DFT results

[the study of adsorption in HSE06+D4 (starting from r2SCAN's structures)] wurtzite-derived Zn₃MoN₄ (010): ΔE_ads of O (HSE06-D4) = 2.31 eV, ΔE_ads of S (HSE06-D4) = 0.18 eV, E_ads(O) − E_ads(S) (HSE06+D4) = 2.134 eV
[r2SCAN] triclinic Mg₃PdAl₄(HPO₄)₄(PO₄)₄·8H₂O (P1, no. 1): elastic shear modulus = 31 GPa, elastic modulus = 74 GPa
[r2SCAN] orthorhombic GeSeS (110) (I2₁2₁2₁, no. 24): surface energy = 0.42 J/m^2
[PBEsol] tetragonal HfZn₂Al (101) (P4/mmm, no. 123): workfunction = 4.10 eV
[HSEsol] monoclinic CaNbO₄ (P2₁/c, no. 14): magnetic moment per atom = 0.00 μB per atom
[r2SCAN+U] cubic CsWF₇ (Pa3̄, no. 205): volume = 16.7 Å3/atom
[r2SCAN] cubic Ga₄SiS₄ (100) (Pa3̄, no. 205): surface energy = 0.77 J/m^2
[r2SCAN+rVV10] monoclinic MnMo₂Se₄ (C2/m, no. 12): magnetic moment per atom = 0.00 μB per atom
[r2SCAN] C40 TaSi₂, isolated W impurity: Ta-site substitutional solution enthalpy of W = -0.64 eV, enthalpy of solution of W substituting for Ta at the solubility limit = 0.29 eV, misfit volume of substitutional tungsten on the tantalum sublattice = -3.2 Å3, binding energy between a vacancy and substitutional tungsten on the tantalum site = 0.22 eV
[r2SCAN] rhombohedral BaSr₂V₂O₈ (R3̄m, no. 166): volume = 14.5 Å3/atom
[r2SCAN+rVV10] cubic ordered Sn₀.₁₂₅Ge₀.₈₇₅ (P4̄3m, no. 215): ρ = 5.41 g/cc, energy above the convex hull of competing phases = 34 meV per atom, cohesive energy Ec = 3.95 eV per atom, density of states at the Fermi level = 0.01 per eV per atom
[an optimally tuned hybrid with spin-orbit coupling] MgBe2Te3 (Cmc21): calculated band gap = 3.46 eV
[G0W0 with spin-orbit coupling] Mg5SeS4 (R-3m): calculated band gap = 3.73 eV
[rev-vdW-DF2] Ba2PdGa (R3m): volume = 37.1 Å3/atom
[r2SCAN] cubic Zr₃₂C₃₁S (Pm3̄m, no. 221), NSP calculation: calculated band gap = 0.00 eV
[RPBE] tetragonal TbFe₄Al₈ (100) (I4/mmm, no. 139): ΔE_H (RPBE) = -0.56 eV, ΔE_N (RPBE) = -1.31 eV, DFT-RPBE ΔΔE_ads(H − N) = 0.75 eV
[r2SCAN+U+rVV10] orthorhombic Mn₃V₂O₈ (Cmce, no. 64): volume = 11.8 Å3/atom [experiment: volume 11.99 Å³/atom (diffraction)]
[r2SCAN+rVV10] triclinic Pt(CH₅N)₂(C₅H₆ON₃)₂·4H₂O (P1̄, no. 2): enthalpy of formation = -0.40 eV per atom
[r2SCAN] rhombohedral NaTbSe₂ (R3̄m, no. 166): electron DOS mass = 1.31 mₑ, hole DOS mass = 1.50 mₑ, closest approach in energy of the next band to the lowest conduction band in the vicinity of the CBM = 2.42 eV, smallest principal value of the conduction-band effective mass tensor = 0.44 mₑ, effective electron mass mn* in the direction of largest mass = 0.68 mₑ, energy of the lowest opposite-spin conduction state above the conduction band minimum = 0.00 eV
[r2SCAN] orthorhombic SrSiO₃ (P2₁2₁2₁, no. 19): enthalpy of formation = -3.23 eV per atom [experiment: SrSiO3 (C2/c): formation enthalpy -390.6 kcal/mol]
[r2SCAN] monoclinic Mg₁₈Zn₈FeO₂₇ (C2/m, no. 12): volume = 9.4 Å3/atom
[r2SCAN] tetragonal MnCo₈ (I4/mmm, no. 139): enthalpy of formation = -0.01 eV per atom
[r2SCAN+rVV10] tetragonal CaNb₂Ir₂ (105) (I4/mmm, no. 139): surface energy = 2.02 J/m^2
[a fit to the RPA's screening (on r2SCAN's bands)] tetragonal ordered Mg₀.₈Cd₀.₂Te (I4̄, no. 82): screening wavenumber = 1.10 Å⁻¹
[r2SCAN] orthorhombic La₆CoPb₂ (031) (Amm2, no. 38): surface energy = 0.77 J/m^2
[r2SCAN+rVV10] tetragonal Ag₂BeSiTe₄ (I4̄, no. 82): volume = 27.6 Å3/atom
[G0W0 from r2SCAN (with r2SCAN's spin-orbit coupling added)] cubic SiAs₄Se₈ (F4̄3m, no. 216): calculated direct QP gap (G₀W₀+SOC) = 1.68 eV, calculated ΔEg (direct minus fundamental, SOC-corrected G0W0) = 0.63 eV
[r2SCAN] monoclinic CoPt₃Si₄ (P2₁/m, no. 11), NSP calculation: volume = 14.1 Å3/atom
[derived from a search for surface states (r2SCAN)] chalcopyrite MgSnAs2 (I-42d) (remark: may differ on a face or cut of like energy): surface band gap as a percentage of the bulk gap at the semi-local level = 100 %
[r2SCAN] hexagonal GdCuSi (P6₃/mmc, no. 194) (remark: the magnetic order is undecided): largest atomic magnetic moment = 7.08 μB, saturation magnetization = 1.45 T, abs(P(EF)) = 66 %, magnetic energy difference ΔE = E_other − EFM (lowest-energy other order) = 5 meV per magnetic atom [experiment: GdCuSi (AlB2 type, P6/mmm): saturation moment per atom 2.3 μB]
[r2SCAN] orthorhombic LaPt₂Al (Pnma, no. 62): elastic shear modulus = 24 GPa, elastic modulus = 67 GPa
[r2SCAN+rVV10] tetragonal Y₆Ga₃O₂ (101) (I4/mmm, no. 139): surface energy = 1.24 J/m^2